kagome LuMn6Sn6 (space group P6/mmm, no. 191) by GGA-PBE → magnetization M 0.99 μ_B/atom
RuCo3 (space group R-3m, no. 166), -2% equibiaxial strain in (0001) by GGA-PBEsol → magnetization M 1.00 μ_B/atom
CoPd (space group C2/m, no. 12), +0.5% equibiaxial strain in (100) by GGA-PBE → magnetization M 1.11 μ_B/atom [expt.: unstrained CoPd (alloy, Fm-3m): saturation moment per atom 1.165 μB (magnetic induction)]
Gd5Sb2O10Br (space group C2/m, no. 12) by PBE+U → magnetization M 0.39 μ_B/atom
Mn2ZnS3 (space group C2/m, no. 12), C2/m-ordered by r²SCAN (remark: not the ground state) → magnetization M 1.66 μ_B/atom
MnS (manganese sulfide) (space group P63/mmc, no. 194), at a pressure of 2 GPa by rSCAN → magnetization M 1.16 μ_B/atom
rhombohedral bismuth ferrite (space group R3c, no. 161), uniaxial strain ε = +0.5% along [11-20] by GGA-PBE (remark: not the ground state) → magnetization M 0.78 μ_B/atom [expt.: BiFeO3 (perovskite): saturation moment per atom 0.01 μB (in a saturating field, 5 K, weak ferromagnetism of canted antiferromagnet, epitaxial film, SQUID magnetometry)]
CuVAsO6 (space group Cc, no. 9) by r²SCAN+rVV10 → magnetization M 0.11 μ_B/atom
FeRhAsBi (space group P3m1, no. 156) by GGA-PBE (remark: not the ground state) → magnetization M 0.50 μ_B/atom
LaCrGe3 (space group P63/mmc, no. 194), uniaxial strain ε = -3% along [11-20] by vdW-DF-cx → magnetization M 0.27 μ_B/atom [expt.: unstrained LaCrGe3 (hexagonal, P63/mmc): saturation moment per atom 0.25 μB]
SrMn4AlO7 (space group Cmc21, no. 36) by PBE+U → magnetization M 0.08 μ_B/atom
SbVAs2Br2 (space group P-6m2, no. 187) by LAK → magnetization M 0.14 μ_B/atom
Bi2FeAlO6 (space group R3), +3% biaxial strain in the (0001) plane, other dimensions held by r²SCAN (remark: not the ground state) → magnetization M 0.50 μ_B/atom
bcc iron (space group Im-3m, no. 229), uniaxial strain ε = +2.25% along [110] by SCAN → magnetization M 2.54 μ_B/atom [expt.: unstrained Fe (Im-3m): saturation moment per atom 2.22 μB (ground state)]
IrSnO4 (space group Cmmm, no. 65), +3% equibiaxial strain in (100) by GGA-PBE → magnetization M 0.09 μ_B/atom
MgMnS2 (space group Cm, no. 8) by SCAN (remark: not the ground state) → magnetization M 1.25 μ_B/atom
MnCl2 (manganese(II) chloride), sheet by revPBE (remark: not the ground state) → magnetization M 1.67 μ_B/atom
La11MnNi3Ge6 (space group Cm, no. 8) by GGA-PBE → magnetization M 0.16 μ_B/atom
Fe7Co5Ni2 (space group Cmmm, no. 65), +2.25% [100]/[001] shear strain by GGA-PBE → magnetization M 2.11 μ_B/atom
CoFe (space group Cmm2, no. 35), +4.5% equibiaxial strain in (010) by GGA-PBEsol → magnetization M 2.14 μ_B/atom [expt.: unstrained CoFe (ordered CsCl type, Pm-3m): saturation moment per atom 2.5 μB (298 K, atomically ordered, approximate value)]
Sr2RuNbO6 (space group C2/m), +1.6% biaxial strain in the (001) plane by GGA-PBEsol → magnetization M 0.10 μ_B/atom
CdMn5S6 (space group C2/m, no. 12) by LDA (remark: not the ground state) → magnetization M 1.76 μ_B/atom
SrCaZrVO6 (space group Pmmm, no. 47) by LDA → magnetization M 0.09 μ_B/atom
perovskite RbMnF3 (space group Pm-3m), +1% biaxial strain in the (001) plane by AM05 → magnetization M 0.00 μ_B/atom